Calculated properties

Within MS1, ordered CdSe0.5Te0.5 [I-42d, #122] (at 1 GPa) is found to have a calculated band gap of 0.92 eV.
Experiment gives CdAs2 (I4122) a band gap of 1.0 eV (tetragonal). Within TASK, cadmium diarsenide (CdAs2) [I4122, #98] is found to have a calculated band gap of 0.98 eV.
CdZn2SSe2 [Imm2, #44] was studied in HSE06, where its calculated band gap equals 2.20 eV.
When GaAl3N4 (alloy, P63mc) is measured, the band gap is 5.2 eV (film, doped, 295 K, photoluminescence). Within HSE06, GaAl3N4 [Amm2] is found to have a calculated band gap of 4.42 eV.
Within SCAN, ScTiW4 [F-43m, #216] is found to have a calculated band gap of 0.00 eV.
ScAl3N4 [P3m1] (+0.5% biaxial strain in the (0001) plane) was studied in PBEsol, where its calculated band gap equals 3.01 eV.
Within revM06, Na2YLiI5Br [P1, #1] is found to have a calculated band gap of 6.11 eV.
ordered In0.5Ga0.25Al0.25As [R3m, #160] was studied in LDA, where its calculated band gap equals 0.00 eV.
SnHfSi2O8 [P2/m, #10] was studied in LDA, where its calculated band gap equals 1.75 eV.
Within HSE06, HfZr3Pd2 [P4mm] (at 2 GPa) is found to have a calculated band gap of 0.00 eV.
Measurements on unstrained TaB2 (P6/mmm) find a band gap of 0 eV (metallic, no gap). hexagonal tantalum diboride (-2% uniaxial strain along [11-20]) was studied in HSE06, where its calculated band gap equals 0.00 eV.
Within PBEsol, ScAsO3 [R3m, #160] is found to have a calculated band gap of 3.96 eV.
Within PBEsol, ordered Al0.75Ga0.25P0.5As0.5 [Amm2, #38] (-1.6% uniaxial strain along [100]) is found to have a calculated band gap of 0.98 eV.
CoPt3 [Pm-3m, #221] (+1.2% shear strain between [110] and [001]) was studied in HSE06, where its calculated band gap equals 0.00 eV.
Experiment gives AlIn3P4 (alloy, P63mc) a band gap of 2.05 eV (nanostructure, 300 K, cathodoluminescence). AlIn3P4 [Cm] was studied in B3LYP, where its calculated band gap equals 2.23 eV.
Within DD-RSH-CAM, Na2BeGeSe3S [P1, #1] (+1.5% biaxial strain in the (001) plane, other dimensions held) is found to have a calculated band gap of 3.75 eV.
ordered In0.8Al0.2N [R3m, #160] was studied in evGW@r2SCAN, where its calculated band gap equals 0.75 eV.
Within HSE06, ordered Cs2NaP0.5As0.5 [P-6m2, #187] (remark: doubtful: it relaxed to a cell whose proportions differ from the given one's by over 8%) is found to have a calculated band gap of 0.71 eV.
TiNiSi4 [R-3m] was studied in MS0, where its calculated band gap equals 0.00 eV.
Within r2SCAN, BaMgSe2 [Pmmn, #59] is found to have a calculated band gap of 2.43 eV.
Within PBEsol, Al3PSb2 [Imm2] is found to have a calculated band gap of 0.76 eV.
Mg2Zn3CdS2Se4 [P1, #1] was studied in DD-RSH-CAM, where its calculated band gap equals 3.52 eV.
Experimentally, Sn (Fd-3m) has a band gap of 0.0 eV (α, 0 K). alpha-tin was studied in HSE12s, where its calculated band gap equals 0.00 eV.
Ba2Sr2AsSe2I [P2/m, #10] was studied in HSE06, where its calculated band gap equals 1.15 eV.